{"formula": "Cd2MgTe4Zn", "sg": "Pmm2", "xc": "HSE12", "atomic volume [Å3/atom]": 33.1}
{"formula": "zinc telluride", "sg": "P6422", "case": "uniaxial strain ∥ [0001]: +0.75%", "xc": "WC", "atomic volume [Å3/atom]": 25.1, "measured": "unstrained ZnTe (F-43m): volume = 28.08 Å³/atom (diffraction)"}
{"formula": "AlAsB2P2", "sg": "Imm2", "case": "at p = 2.5 GPa", "xc": "DFT-HSE06", "atomic volume [Å3/atom]": 14.6}
{"formula": "Li2NaSe9", "sg": "Imm2", "xc": "DFT-PBEsol", "atomic volume [Å3/atom]": 22.5}
{"formula": "SnGe5S2Te4", "sg": "Cm", "case": "+2% uniaxial strain along [100]", "xc": "DFT-HSE06", "atomic volume [Å3/atom]": 26.8}
{"formula": "Sb3ScSe4Te2", "sg": "Pm", "xc": "vdW-DF-cx", "atomic volume [Å3/atom]": 27.7}
{"formula": "BaC4CaN4S4", "sg": "C2", "xc": "PET-OMAD-S (machine-learned potential)", "atomic volume [Å3/atom]": 19.1}
{"formula": "C3Si2W", "sg": "P3m1", "xc": "optB88-vdW", "atomic volume [Å3/atom]": 11.4}
{"formula": "K3RbSnGeAs4", "sg": "P1", "xc": "DFT-HSE06", "atomic volume [Å3/atom]": 33.5}
{"formula": "Mg2O3Sr", "sg": "P-3m1", "xc": "DFT-PBEsol", "atomic volume [Å3/atom]": 11.7}
{"formula": "AlIn4N2P3", "sg": "Cm", "xc": "DFT-PBEsol", "atomic volume [Å3/atom]": 19.8}
{"formula": "K2NbO6Ta", "sg": "Imm2", "case": "(010) biaxial strain, ε = -2%", "xc": "DFT-r2SCAN", "atomic volume [Å3/atom]": 12.4}
{"formula": "AlBN2", "sg": "R3m", "case": "at 5 GPa", "xc": "SCAN", "atomic volume [Å3/atom]": 8.0}
{"formula": "SnGe", "sg": "P-3m1", "case": "+1.6% biaxial strain in the (0001) plane", "xc": "DFT-r2SCAN", "atomic volume [Å3/atom]": 29.7}
{"formula": "Y6AlGaC2", "sg": "Fm-3m", "xc": "DFT (LDA)", "atomic volume [Å3/atom]": 21.8}
{"formula": "AuBaSi", "sg": "P-6m2", "xc": "rev-vdW-DF2", "atomic volume [Å3/atom]": 27.1}